Computed values

When clinobarylite (BaBe2Si2O7) is calculated with r2SCAN, the cell volume per atom is 11.2 Å³ per atom. Experimentally, it has a volume of 11.17 Å³/atom (diffraction).
When Pd2Te [Pnma] is calculated with r2SCAN+rVV10, the cell volume per atom is 18.7 Å³ per atom.
When RbGdCdSe3 [Cmcm] is calculated with r2SCAN+rVV10, the cell volume per atom is 29.9 Å³ per atom.
When Ag8Cd4SnSi3Te8Se8 [C2] is calculated with r2SCAN+rVV10, the cell volume per atom is 28.4 Å³ per atom.